| Compound | Symmetry | System | Theory | Computed band gap [eV] | experimental value |
|---|---|---|---|---|---|
| rhombohedral Al4C3 | R-3m | at 12 GPa | PBEsol | 1.21 | Al4C3 (R-3m) at ambient pressure: band gap 2.3 eV (single crystal, optical absorption) |